{"formula": "CrMoCN", "sg": "P-3m1", "xc": "PET-OMat-S (machine-learned potential)", "G_VRH [GPa]": 251.0, "VRH Young's modulus [GPa]": 611.4, "elastic stiffness constant C11 [GPa]": 616.5, "elastic stiffness constant C12 [GPa]": 191.4, "elastic stiffness constant C13 [GPa]": 201.2, "elastic stiffness constant C33 [GPa]": 866.2}
{"formula": "Mg₂YAs₂(112̄0)", "sg": "P3̄m1, no. 164", "case": "10.7 Å slab", "xc": "DFT (PBEsol)", "mean density of states in a window of roughly ±0.2 eV centred on E_F [states/eV per atom]": 0.430}
{"formula": "Al₅N₂PSb₂", "sg": "Imm2, no. 44", "xc": "hybrid DFT (HSE06)", "remark": "doubtful: it includes the strain energy of another functional's geometry", "formation energy from the elements [eV/atom]": -0.48}
{"formula": "K₂PdTe₂(100)", "sg": "Immm, no. 71", "case": "8.0 Å slab", "xc": "hybrid DFT (HSE06)", "electron work function [eV]": 3.21}
{"formula": "Li₅AuO₄", "sg": "C2/m, no. 12", "case": "P-on-O substitution, 1 of 16 replaced", "xc": "hybrid DFT (HSE06)", "unit-cell edge length a [Å]": 4.782, "lattice parameter b [Å]": 9.596, "unit-cell edge length c [Å]": 4.763, "average distance from the dopant site to its 6 nearest neighbors [Å]": 2.359, "relative change in volume per atom [%]": 5.894}
{"formula": "Y5NiAu4", "sg": "P4/mmm", "case": "(110) surface, 9.9 Å film", "xc": "DFT (r2SCAN)", "surface energy [J m⁻²]": 1.05}
{"formula": "Ca₂NbN₃(001)", "sg": "C2/c, no. 15", "case": "7.9 Å slab", "xc": "DFT-LDA", "valence band maximum below the vacuum level [eV]": 3.37}
{"formula": "Sc₃Ru₂Pt", "sg": "P4/mmm, no. 123", "xc": "DFT (r2SCAN)", "mean density of states in a window of roughly ±0.2 eV centred on E_F [states/eV per atom]": 0.416}
{"formula": "Cu2ZnGa2Se2S3", "sg": "Cm", "xc": "DFT (PBEsol)", "50th-percentile optical transition energy [eV]": 4.504, "energy of mixing ΔE_mix (reference states: Cu₂ZnGa₂S₅ and Cu₂ZnGa₂Se₅, both in space group Cm) [meV/atom]": 7.153}
{"formula": "SrMgAu₅(100)", "sg": "I4̄m2, no. 119", "case": "7.1 Å slab", "xc": "hybrid DFT (HSE06)", "computed band gap [eV]": 0.00}
{"formula": "RhNiCu₂(100)", "sg": "I4̄m2, no. 119", "case": "3.6 Å slab", "xc": "DFT (r2SCAN)", "remark": "doubtful", "surface energy [J m⁻²]": 2.00}
{"formula": "Zr4ZnSb", "sg": "P4/mcc", "case": "(101) surface, 6.5 Å film", "xc": "DFT (PBEsol)", "surface energy [J m⁻²]": 1.64}
{"formula": "wurtzite cadmium selenide(101̄0)", "case": "14.9 Å slab", "xc": "WC", "EA [eV]": 4.73, "expt.": "CdSe (P63mc): electron affinity 4.95 eV (approximate value)"}
{"formula": "BaPbTi₂O₆", "sg": "Amm2, no. 38", "case": "neutral Pb on the Ti site, relative to the pure elements, supercell of 30 atoms", "xc": "MACE-MPA-0 (machine-learned potential)", "remark": "doubtful: it relaxed to a cell whose proportions differ from the given one's by over 8%", "formation energy E_f [eV]": 7.44}
{"formula": "BaMg2AgSi", "sg": "Fmm2", "xc": "MS-PBEl", "mean density of states in a window of roughly ±0.4 eV centred on E_F [states/eV per atom]": 0.435}
{"formula": "Fe₂MnGeN(100)", "sg": "I4/mcm, no. 140", "case": "7.7 Å slab", "xc": "DFT (PBEsol)", "remark": "not the ground state; doubtful", "mean density of states in a window of roughly ±0.2 eV centred on E_F [states/eV per atom]": 0.849, "spin polarization near the Fermi level [%]": -27.86, "max. atomic spin moment m_s [μ_B]": 1.847}
{"formula": "IrGa₄Al", "sg": "I4/mcm, no. 140", "xc": "rev-vdW-DF2", "remark": "doubtful: it includes the strain energy of another functional's geometry", "formation energy from the elements [eV/atom]": -0.29}
{"formula": "TiPt2Zn2", "sg": "C2/m", "case": "(001) surface, 13.3 Å film", "xc": "DFT-LDA", "electron work function [eV]": 4.46}
{"formula": "YBr3", "sg": "R-3", "case": "sheet, 3 layers", "xc": "r²SCAN+D3(BJ)", "hole effective mass m_h* harmonically averaged over directions [m₀]": 4.593}
{"formula": "RhTeCl", "sg": "C2/m, no. 12", "case": "freestanding sheet, 1L", "xc": "PBEsol+DMFT", "computed band gap [eV]": 1.35, "expt.": "bulk RhTeCl (C2/m): band gap 0.7 eV (295 K, transmission EELS excitation onset)"}
{"formula": "Zr₄FeAg(110)", "sg": "P4/mcc, no. 124", "case": "9.2 Å slab", "xc": "DFT (r2SCAN)", "⟨d_NN⟩ [Å]": 2.662, "distance between the top and bottom atomic planes of the slab [Å]": 8.405, "closest atom–atom distance [Å]": 2.410}
{"formula": "Ta5Ga2C3", "sg": "R-3m", "case": "Cl substituting for C (site 2 of 2), 11.1% Cl", "xc": "DFT (r2SCAN)", "mean density of states in a window of roughly ±0.4 eV centred on E_F [states/eV per atom]": 0.382}
{"formula": "Ca₅Bi₃O₁₂", "sg": "P6̄2m, no. 189", "case": "neutral vacant O site (3-fold site), relative to the pure elements, supercell of 40 atoms", "xc": "WC", "remark": "doubtful: it includes the strain energy of another functional's geometry", "formation energy E_f [eV]": 1.82}
{"formula": "Ni₂Cu(010)", "sg": "C2/c, no. 15", "case": "8.6 Å slab", "xc": "hybrid DFT (HSE06)", "remark": "doubtful: the cells may be in different spin or electronic states, so their differences needn't come from the stated change", "net magnetic moment μ [μ_B/atom]": 0.56}